{"formula": "monoclinic GdTa4O12", "sg": "Pm", "xc": "Meep, on r2SCAN with the gap of HSE06", "wire-grid polarisation extinction ratio for 365 nm light [dB]": 1.3, "wire-grid transmission for the passed polarisation at 365 nm [%]": 92}
{"formula": "antiperovskite Li3OBr", "sg": "Pm-3m", "xc": "r2SCAN", "mean atomic volume [Å³/atom]": 12, "lab value": "volume = 13.35 Å³/atom (diffraction)"}
{"formula": "rhombohedral Hf4CN3", "sg": "R-3m", "xc": "PBEsol", "ρ(300 K) [micro-ohm cm]": 13}
{"formula": "orthorhombic Er5As4Se", "sg": "Immm", "xc": "r2SCAN", "r2SCAN λ⟨ω²⟩ with spin-orbit correction where applied [meV²]": 53, "Allen-Dynes logarithmic average frequency ωln (r2SCAN, any SOC correction included) [meV]": 16.1}
{"formula": "CuSbS3", "sg": "P21/c", "xc": "HSE06+D3", "mean atomic volume [Å³/atom]": 20}
{"formula": "orthorhombic Ca2Al3", "sg": "Fdd2", "xc": "linear response in r2SCAN", "electron-phonon coupling parameter λel-ph": 0.40}
{"formula": "Mg3Ir", "sg": "P63/mmc", "xc": "Meep, on r2SCAN", "contrast of the reticle's dense line/space pattern [%]": 96.2, "mask's best-focus shift between two pitches [nm]": 9.3}
{"formula": "rhombohedral NaZr2AsTe2", "sg": "R-3m", "xc": "Meep, on r2SCAN", "wire-grid polarisation extinction ratio for 365 nm light [dB]": 24.9, "wire-grid transmission for the passed polarisation at 365 nm [%]": 67}
{"formula": "tetragonal YTiNi", "sg": "P4/nmm", "xc": "r2SCAN", "E_f [eV per atom]": -0.3}
{"formula": "tetragonal ThRu2Ge2", "sg": "I4/mmm", "xc": "r2SCAN", "width of the energy window where the principal components of Re ε differ in sign [eV]": 0.00, "CIE 1976 a,b chroma": 3, "CIE L*": 73, "color coordinate a*": -1, "b*": 3, "smallest eigenvalue of the plasma frequency tensor [eV]": 3.33}
{"formula": "Cs2Sn2O3", "sg": "Pnma", "xc": "strained cells' levels (r2SCAN, without spin-orbit coupling)", "deformation potential constant E1 for electrons [eV]": 1.2}
{"formula": "CsLuZnTe3", "sg": "Cmcm", "xc": "r2SCAN+rVV10", "largest eigenvalue of κ_lat (r2SCAN, phonon BTE, T = 300 K) [W/m-K]": 2.01}